First-principles data

Q: What does PET-OMat-S (machine-learned potential) give for the (101) surface of MoGeSi (P4/nmm) (12.4 Å film)?
A: The specific surface energy is 1.73 J m⁻².

Q: What does mBEEF give for a Cd atom occupying a Si lattice site (CdSi) in sinoite (Si2N2O) (on 1 of 16 sublattice sites)?
A: The total magnetic moment per cell is 2 Bohr magnetons and the highest spin moment of any atom is 0.531 Bohr magnetons.

Q: What does DFT (PBEsol) give for a (010)-cut slab of Fe2P2O7 (ca. 12 Å thick, outermost iron exchanged for tin)?
A: The ionization potential (IP) is 3.93 eV.

Q: What does DFT-LDA give for an Au atom occupying a Ta lattice site (AuTa) in trirutile MgTa2O6 (on 1 of 8 sublattice sites)?
A: The theoretical largest gap near EF is 1.385 eV and the theoretical E_gap (HOMO-LUMO) is 0.670 eV.
Measurements on undoped MgTa2O6 (P42/mnm) find a band gap of 4.28 eV (absorption edge in optical transmission).

Q: What does SOGGA11 give for a Pt atom occupying an Au lattice site (PtAu) in YAuGa6 (No. 123) (on 1 of 4 sublattice sites)?
A: The DOS within ~0.4 eV of EF is 0.285 states/eV per atom.

Task: estimate the r2SCAN meta-GGA result for Sc9NbGe6 (No. 174) (near configuration) (remark: doubtful: the average over energy may be far from the value at the Fermi level itself, and can even change the other way).
Answer: DOS within ~0.4 eV of EF 0.609 states/eV per atom

Task: estimate the r2SCAN+D3(BJ)-ATM result for the (110) face of RuPt (No. 129) (film thickness 3.8 Å).
Answer: specific surface energy 2.83 J m⁻²

Task: estimate the HSE06 hybrid DFT result for the (010) face of MgZn2S3 (No. 44) (film thickness 17.4 Å).
Answer: mean NN distance 2.337 Å, height difference between the highest and lowest nuclei in the film 15.86 Å and shortest interatomic distance d_min 2.268 Å

Task: estimate the DFT (PBEsol) result for the (100) face of CaAuIn (No. 62) (film thickness 3.6 Å).
Answer: work function 2.91 eV

Q: What does r2SCAN meta-GGA give for the (10-10) face of TaCrAlC (No. 186) (film thickness 12.9 Å)?
A: The mean NN distance is 2.190 Å, the height difference between the highest and lowest nuclei in the film is 11.91 Å and the shortest interatomic distance d_min is 1.958 Å.

Q: What does DFT (PBEsol) give for Ba3Li2ZnCd3Ga6 (No. 5)?
A: The enthalpy of formation is -0.32 eV/atom.

Task: estimate the HSE06 hybrid DFT result for the (100) face of SrS3 (No. 41) (film thickness 13.5 Å).
Answer: electron affinity 2.86 eV